compound; symmetry; case; method; remark; result; lab value
InS; -; sheet, +3.2% uniaxial strain in its plane, at right angles to a shortest lattice vector, other dimensions held; DFT (LDA); -; "elastic strain energy 6.269 meV atom⁻¹; 2D uniaxial stress σ (positive in tension) 1.966 N/m"; -
TaWCo3Cu; R3m; -; DFT (r2SCAN); doubtful: it includes the strain energy of another functional's geometry; E_f 0.17 eV/atom; -
Ga2Al3NAs4; I-4m2; -; DFT-PBEsol; -; mean atomic volume 19.5 A^3/atom; -
PtSe; Fm-3m; cell parameters taken from PdSe; DFT-PBE; -; "density of states within about 0.2 eV of the Fermi energy 0.502 states/eV per atom; Fermi-surface average of v_F 11.21 10⁵ m/s; Hill-averaged shear modulus G_H 32.85 GPa; polycrystalline Young's modulus (Hill) 90.76 GPa; second-order elastic constant C11 254.6 GPa; second-order elastic constant C12 64.09 GPa"; -
Rb2NiTe2; Immm; -; r2SCAN+rVV10; -; lowest Γ-point phonon frequency excluding acoustic modes (imaginary reported as negative) 44.50 1/cm; -
In3Ga3Al2N8; Cm; -1.5% biaxial strain in the (100) plane; PET-MAD-S 1.6 (machine-learned potential); -; mean atomic volume 12.4 A^3/atom; -
NaLaFeTaO6; F-43m; -; RPBE; -; "density of states within about 0.2 eV of the Fermi energy 0.388 states/eV per atom; spin polarisation in the vicinity of the Fermi level -100 %; maximum spin magnetic moment on a single atom 0.906 Bohr magnetons"; -
La3LuO6; Cm; -; MACE-MPA-0 (machine-learned potential); without LO-TO splitting; highest Γ-point phonon frequency 513 1/cm; -
BaH2; Pnma; -; SevenNet-0 (machine-learned potential); -; mean atomic volume 18.8 A^3/atom; volume 18.54 Å³/atom (diffraction)
CaSrHf2O6; P4/mmm; -; MACE-MPA-0 (machine-learned potential); -; mean atomic volume 14.0 A^3/atom; -
γ′-Fe3PdN; -; under biaxial strain of +3% in the (001) plane, other dimensions fixed; TPSS; -; net magnetic moment μ 1.68 Bohr magnetons per atom; -
La; Im-3m; -; DFT-PBEsol; -; mean atomic volume 34.9 A^3/atom; La (Fm-3m): volume 37.13 Å³/atom (diffraction)
Ge5HfN8; Pm; -; mBJ; doubtful; hole eff. mass (directional harmonic avg.) 1.711 m_e; -
Hf4W3; Imm2; -; DFT-PBE; -; density of states within about 0.2 eV of the Fermi energy 1.113 states/eV per atom; -
CsSr2AsCl2; P-6m2; -; MACE-MPA-0 (machine-learned potential); -; "Hill-averaged shear modulus G_H 9.95 GPa; polycrystalline Young's modulus (Hill) 25.33 GPa; second-order elastic constant C11 39.70 GPa; second-order elastic constant C12 18.82 GPa; second-order elastic constant C13 6.40 GPa; second-order elastic constant C33 30.11 GPa"; -
Mn5CuSe6; R-3; -; PW91; not the ground state; net magnetic moment μ 1.74 Bohr magnetons per atom; -